DFT results

compound; space group; case; method; remark; result; expt.
Sn4Te3Se; R3m; -; PET-OMat-S (machine-learned potential); -; incompressibility 30 GPa; -
Ge3N4; P31c; (0001) plane strained biaxially by -0.5%; PET-OMat-S (machine-learned potential); -; "strain energy per atom 0.684 meV/atom; average in-plane stress (tensile positive) -1.718 GPa"; -
Ta5W2C7; R-3m; (0001) plane strained biaxially by +2.25%; PBE; -; "DOS near EF (about ±0.4 eV) 0.380 states/eV per atom; strain energy per atom 19.58 meV/atom; average in-plane stress (tensile positive) 12.37 GPa"; -
CdI2-type RhTe2; -; -; PBE; -; volume per atom 25 A^3/atom; RhTe2 (Pa-3): volume 22.27 Å³/atom (diffraction)
Zn2InAlO5; P6_3/mmc; -; WC; -; formation energy -2.0 eV/atom; -
TaWTi2N4; P3m1; under uniaxial strain of +1.6% in the [0001] direction; PBEsol; -; "a-axis lattice constant 2.867 Å; lattice parameter c 22.49 Å; ρ 10.71 g/cc; average nearest-neighbor distance 2.162 Å; shortest Ta–X distance (X in the first shell) 2.204 Å; longest Ta bond length in the first coordination shell 2.231 Å"; -
4H-SiC; -; under uniaxial strain of +2.4% in the [1-100] direction; PBE; -; lowest optical-branch frequency at the BZ center (negative for an imaginary mode) 188.7 1/cm; -
InScPI; P4mm; -; LDA; doubtful; DOS near EF (about ±0.2 eV) 0.116 states/eV per atom; -
Zn3WS6; Fm-3m; -; PBE; doubtful; DOS near EF (about ±0.2 eV) 0.805 states/eV per atom; -
wurtzite AlP; P6_3mc; (0001) plane strained biaxially by -1%; PBEsol; -; relative change in the (0001) interplanar spacing 0.541 %; -
WP2; C2/m; -; r2SCAN; -; DOS near EF (about ±0.2 eV) 0.268 states/eV per atom; -
BAlAsSb; Pmm2; -; PBEsol; -; "Hill shear modulus 48.58 GPa; Hill Young's modulus EH 120.8 GPa"; -
rock-salt HgS; Fm-3m; -; PET-OMat-S (machine-learned potential); -; formation energy 0.0 eV/atom; HgS (α (cinnabar), P3121): formation enthalpy -58.2 kJ/mol (298 K)
CoAl2O4; Fd-3m; -3.6% uniaxial strain along [110], other dimensions held; LDA; doubtful; effective mass of electrons 2.13 mₑ; -
RhPt2Ni; P3m1; -; PBE; -; "ρ 15.96 g/cc; average nearest-neighbor distance 2.625 Å; a-axis lattice constant 2.730 Å; lattice parameter c 8.896 Å; average distance from the Pt site to its 12 nearest neighbors 2.772 Å"; -
In2O3; P3121; +1% biaxial strain in the (11-20) plane; r2SCAN; -; effective mass of electrons 0.14 mₑ; unstrained In2O3 (cubic, Ia-3): electron mass 0.3 m_e
MnTe; Cmcm; -; MACE-MPA-0 (machine-learned potential); doubtful: it relaxed to a cell whose proportions differ from the given one's by over 8%; volume per atom 24 A^3/atom; MnTe (P63/mmc): volume 25.25 Å³/atom (diffraction)
NaSbN2; R-3m; -; PBE; -; formation energy 0.3 eV/atom; -
YScGa2O6; R3; -; PBEsol; doubtful; directionally averaged hole effective mass (harmonic mean) 2.116 mₑ; -
TaNbO4; Pmmm; +0.5% uniaxial strain along [010]; r2SCAN; -; theoretical band-gap energy 0.0 eV; -
Cd5S4Se; I4/mmm; -; LDA; -; theoretical band-gap energy 0.0 eV; -
ZnTe; F-43m; -; PBE+D3(BJ); -; energy relative to wurtzite -7.25 meV/atom; -
Na2O; Pn-3m; -; r2SCAN; -; volume per atom 21 A^3/atom; Na2O (Fm-3m): volume 14.25 Å³/atom (diffraction)
Zr3CN; R-3; under uniaxial strain of -1.6% in the [0001] direction; PBEsol; -; "DOS near EF (about ±0.2 eV) 0.731 states/eV per atom; strain energy per atom 3.400 meV/atom; uniaxial stress (+ tensile, − compressive) -4.668 GPa"; -